Calculated properties

Q: What does DFT-r2SCAN give for antifluorite Li2S in Fm-3m?
A: The ρ_calc is 1.66 g/cm³, the energy relative to competing phases is -789 meV atom⁻¹ and the cohesive energy (E_coh) is 3.55 eV per atom.
As measured, it has a density of 1.66 g/cm³ and a cohesive energy of 3.59 eV per atom (heats of formation).

Task: estimate the DFT-r2SCAN result for Bi2Pb3Ge3O12 apatite.
Answer: ΔHf -1.55 eV per atom

Q: What does r²SCAN fit to orders, Monte Carlo give for Cr2CdSe4 spinel?
A: The Curie temperature TC by total-energy mapping is 169 K.
As measured, it has a Curie temperature of 129.5 K (spinel).

Q: What does DFT-PBE give for ZnAl2Se4 in I-4?
A: The volume per atom is 24.8 A^3/atom.
When it is measured, the volume is 23.58 Å³/atom (diffraction).

Q: What does HSEsol give for PbSn2S2I2 in C2/m?
A: The theoretical minimum vertical gap between the valence and conduction bands is 1.67 eV and the ρ_calc is 5.32 g/cm³.

Q: What does DFT-r2SCAN give for Si4As2S11 in Amm2?
A: The total magnetic moment per atom is 0.00 μ_B/atom.

Task: estimate the DFT-r2SCAN result for MnRb2Te2 in Ibam.
Answer: ρ_calc 4.00 g/cm³, energy relative to competing phases -38 meV atom⁻¹ and cohesive energy (E_coh) 2.95 eV per atom

Task: estimate the r²SCAN+U result for MoFe2Na2O5 in P2_1.
Answer: largest atomic magnetic moment 3.91 μB, net magnetization 0.00 T and energy by which FM order is favored over the best competing order -87 meV per magnetic atom

Task: estimate the DFT-HSE06 result for LiO3 in Imm2.
Answer: theoretical minimum vertical gap between the valence and conduction bands 3.33 eV

Q: What does a learned potential, which relaxed it where DFT didn't give for PdFeLi3O5 in Cm?
A: The V (MLIP-relaxed) is 8.94 A^3/atom, the MLFF formation energy at the MLFF-optimized geometry is -1.596 eV per atom and the ML-predicted energy above hull at the ML-relaxed geometry is 80 meV atom⁻¹.

Q: What does DFT-r2SCAN give for AcRhN in P4_2/mmc?
A: The ΔHf is -0.92 eV per atom.

Q: What does DFT-r2SCAN give for Ta4CaC5 in R-3m?
A: The total magnetic moment per atom is 0.00 μ_B/atom.